Computed values

With HSE06 with spin-orbit coupling where it matters, averaged at 300 K, over all directions, we obtain for CaMg₂AsP [P2₁/c, monoclinic] an average effective mass of holes with the HSE06 hybrid functional of 0.47 mₑ.
With DFT-r2SCAN, we obtain for Y₂Zr₃C₂N₃ [I4/mmm, tetragonal] a bulk modulus K of 206 GPa.
With DFT-r2SCAN, we obtain for Ta6In3C4 [R-3m] a G-modulus of 76 GPa and a Young's modulus of 197 GPa.
With DFT-r2SCAN, we obtain for the (0001) Li₂AgSc₃S₆ surface [P31m, trigonal] a surface energy of 0.5 J m-2.
Calculations on HfFeAl [Imma, orthorhombic] with DFT-r2SCAN yield a ΔEf of -0.4 eV per atom.
With r²SCAN+U+rVV10, we obtain for the (011) surface of Cu(NO3)2 [Pmn21] (remark: may be polar) a surface energy of 0.4 J m-2.
With DFT-r2SCAN, we obtain for the (100) RhPdCu₂ZnAl₃ surface [P4/nmm, tetragonal] (remark: on (100), nearest to Rh) an energy barrier for dissociating gaseous H₂ on the surface (r²SCAN) of 0.12 eV.
Calculations on Li₂Cr₂O₇ (lithium bichromate) [C2/c, monoclinic] with DFT-r2SCAN yield a G-modulus of 21 GPa and a Young's modulus of 52 GPa.
Calculations on NaY₃SiS₇ [P6₃, hexagonal] with DFT-HSE06 yield a calculated bandgap energy of 3.2 eV.
With DFT-r2SCAN, we obtain for Hf₃Ti₂Si₃ [P6₃/mcm, hexagonal] a density of 8.76 g/cm³, a formation energy ΔEcp relative to the most competing phases of -20 meV per atom, a cohesive energy of 6.17 eV per atom and a N(EF) of 0.41 per eV per atom.
With r²SCAN+rVV10, we obtain for Ga₃I [I4̄2d, tetragonal] a mean atomic volume of 29 Å^3/atom.
Calculations on Zn₂Si₅O₁₂ [P2, monoclinic] with DFT-r2SCAN yield a mean atomic volume of 13 Å^3/atom.
With r²SCAN+rVV10, we obtain for SnGe₂S₅ [I4₁md, tetragonal] a Wulff shape flatness of 1.
Calculations on PdSn₇Si₁₆O₄₈ [P2, monoclinic] with DFT-HSE06 yield a calculated band-gap energy (incl. SOC) of 3.35 eV.
With DFT-r2SCAN, we obtain for the (011̄3) BeHfN₂ surface [P3m1, trigonal] (remark: may be polar) a surface energy of 1.8 J m-2.
With DFT-r2SCAN, we obtain for TlBaBiTeO₆ [P4/nmm, tetragonal] a net magnetic moment μ of 0.0 μ_B/atom.
Calculations on alpha-stannous tungstate with r²SCAN+U yield a mean atomic volume of 14 Å^3/atom. As measured, it has a volume of 13.65 Å³/atom (diffraction).
With DFT-HSE06, we obtain for La₂WO₆ [I4₁/acd, tetragonal] a calculated bandgap energy of 4.6 eV.
Calculations on Ta3Re2 [I4/mmm] with DFT-PBEsol yield a ΔEf of -0.4 eV per atom.
With DFT-r2SCAN, we obtain for Nb₆AlBi [Pmma, orthorhombic] a ΔEf of -0.1 eV per atom.
With DFT-r2SCAN, we obtain for PbZn(BO₃)₂ [P2₁/c, monoclinic] a mean atomic volume of 10 Å^3/atom.
Calculations on Y₂ScAlO₆ [P2₁/c, monoclinic] with DFT-HSE06 yield a ΔEf of -3.6 eV per atom.
With r²SCAN+rVV10, we obtain for Th₂CdZnAs₂N₂ [R3̄m, rhombohedral] a mean atomic volume of 20 Å^3/atom.
Calculations on Y₂HfO₅ [Pnma, orthorhombic] with DFT-r2SCAN yield a G-modulus of 75 GPa and a Young's modulus of 195 GPa.